[vdW-DF2] rock-salt InN (Fm-3m): bulk modulus K = 106 GPa [observed: bulk modulus 170 GPa]
[DFT (PBE)] Pd1 Pt1 Se2 (P-3m1): bulk modulus K = 114 GPa